GW (G0W0 from PBE) predicts that orthorhombic ordered Sn$_{0.5}$Ge$_{0.5}$N [#46] (under biaxial strain of +3% in the (010) plane) has a calculated lowest direct band-gap energy E$_{dir}$ of 2.391 eV.
HSE06@PBE gives orthorhombic ordered Rb$_{0.5}$Li$_{0.5}$TaO$_{3}$ [#38] (under biaxial strain of -1% in the (001) plane) a calculated lowest direct band-gap energy E$_{dir}$ of 4.781 eV.
DFT-r2SCAN predicts that SiZr2TiO8 [C2/m] has a calculated lowest direct band-gap energy E$_{dir}$ of 1.934 eV.
In the lab, RbBr (Fm-3m) shows a band gap of 7.2 eV. HSE06@PBE gives rocksalt rubidium bromide a calculated lowest direct band-gap energy E$_{dir}$ of 5.382 eV.
DFT-HSE06 predicts that tetragonal CaMgS$_{2}$ [#123] has a calculated lowest direct band-gap energy E$_{dir}$ of 3.249 eV.
As measured, unstrained Li2SrSnS4 (tetragonal, I-42m) has a band gap of 3.1 eV. HSE06@PBE gives tetragonal Li$_{2}$SrSnS$_{4}$ [#121] (ε_[100] = -1.2%, uniaxial) a calculated lowest direct band-gap energy E$_{dir}$ of 3.557 eV.
DFT-PBEsol gives alpha-Sr$_{3}$P$_{2}$O$_{8}$ a calculated lowest direct band-gap energy E$_{dir}$ of 5.765 eV.
In experiments on MgTe (P63mc), the band gap is 3.49 eV (β, wurtzite, direct). DFT-PBEsol predicts that wurtzite MgTe [P63mc] has a calculated lowest direct band-gap energy E$_{dir}$ of 2.386 eV.
DFT (LDA) predicts that wurtzite Si$_{0.5}$Ge$_{0.5}$ has a calculated lowest direct band-gap energy E$_{dir}$ of 0.409 eV.
PBE0@PBE predicts that monoclinic ZrMoO$_{5}$ [#6] (under biaxial strain of +2% in the (010) plane) has a calculated lowest direct band-gap energy E$_{dir}$ of 3.872 eV.
HSE03 predicts that rhombohedral PbSc$_{2}$B$_{2}$O$_{7}$ [#155] has a calculated lowest direct band-gap energy E$_{dir}$ of 5.400 eV.
PW91+SOC gives tetragonal ordered ZnS$_{0.5}$Se$_{0.5}$ [#115] (under biaxial strain of -1.6% in the (001) plane) a calculated lowest direct band-gap energy E$_{dir}$ of 1.547 eV.
HSE06@PBE gives Al3P2As [P3m1] (+3.38% shear strain between [11-20] and [1-100]) a calculated lowest direct band-gap energy E$_{dir}$ of 3.064 eV.
HSE06@PBE predicts that scheelite strontium tungstate (ε_[001] = +2.4%, uniaxial) has a calculated lowest direct band-gap energy E$_{dir}$ of 6.242 eV.
GW (G0W0 from PBE) gives trigonal InGaAlP$_{3}$ [#156] (under biaxial strain of -1% in the (0001) plane) a calculated lowest direct band-gap energy E$_{dir}$ of 2.025 eV.
LAK gives 1T-hafnium disulfide [#164] (+3.38% shear, axes [1-100] and [0001]) a calculated lowest direct band-gap energy E$_{dir}$ of 2.324 eV.
HSE06@PBE gives monoclinic ordered Ge$_{0.25}$Si$_{0.75}$O$_{2}$ [#10] a calculated lowest direct band-gap energy E$_{dir}$ of 5.506 eV.
WC gives orthorhombic Sc$_{2}$AlN$_{3}$ [#71] a calculated lowest direct band-gap energy E$_{dir}$ of 1.537 eV.
DFT-PBEsol gives cubic ordered Sc$_{0.75}$Al$_{0.25}$N [#215] (ε_[110] = -0.75%, uniaxial) a calculated lowest direct band-gap energy E$_{dir}$ of 2.453 eV.
As measured, FeSi (cubic FeSi (B20), P213) at ambient pressure has a smallest direct gap of 0.07 eV (single crystal, 7 K, spectroscopic ellipsometry). DFT-PBE predicts that B20 iron monosilicide (P = 4 GPa) has a calculated lowest direct band-gap energy E$_{dir}$ of 0.166 eV.
HSEsol gives trigonal ordered In$_{0.75}$Ga$_{0.25}$Te$_{0.5}$Se$_{0.5}$ [#156] (remark: doubtful: the step to a band edge, which was taken from another method's bands, may not hold here) a calculated lowest direct band-gap energy E$_{dir}$ of 0.250 eV.
DFT (LDA) gives Hf2ZrTiS8 [Pmm2] (at 4.5 GPa) a calculated lowest direct band-gap energy E$_{dir}$ of 0.443 eV.
As measured, unstrained CuGaO2 (Pna21) has a band gap of 1.47 eV (powder, diffuse reflectance absorption edge). AM05 gives 2H-copper gallium oxide (+3% biaxial (0001) strain at constant perpendicular cell length) a calculated lowest direct band-gap energy E$_{dir}$ of 1.404 eV.
r2SCANh predicts that tetragonal SrZrO$_{2}$Se [#123] (same cell size and shape as SrZrO$_{2}$S) has a calculated lowest direct band-gap energy E$_{dir}$ of 3.132 eV.
optB86b-vdW gives NaKTaNbO6 [R3] a calculated lowest direct band-gap energy E$_{dir}$ of 2.341 eV.
DFT-r2SCAN predicts that hexagonal MoSeTe [#187] has a calculated lowest direct band-gap energy E$_{dir}$ of 0.595 eV.
PW91 predicts that tetragonal thallium tetrafluoroaluminate [#140] (under biaxial strain of +1.5% in the (110) plane) has a calculated lowest direct band-gap energy E$_{dir}$ of 4.186 eV.
SCAN gives CaZnNI [R3m] a calculated lowest direct band-gap energy E$_{dir}$ of 0.635 eV.
HSE06@PBE predicts that trigonal ordered GaSe$_{0.75}$S$_{0.25}$ [#156] has a calculated lowest direct band-gap energy E$_{dir}$ of 1.629 eV.
r2SCAN+rVV10 predicts that Mo3CrS4Se4 [P3m1] (-1.6% uniaxial strain along [11-20]) (remark: doubtful: the gap is so narrow that the bands may be crossed or inverted) has a calculated lowest direct band-gap energy E$_{dir}$ of 0.582 eV.
DFT-PBE gives a nanosheet of BiSbSeTe$_{2}$ a calculated lowest direct band-gap energy E$_{dir}$ of 1.048 eV.
WC gives tetragonal Ba$_{2}$TiSnO$_{6}$ [#123] a calculated lowest direct band-gap energy E$_{dir}$ of 2.071 eV.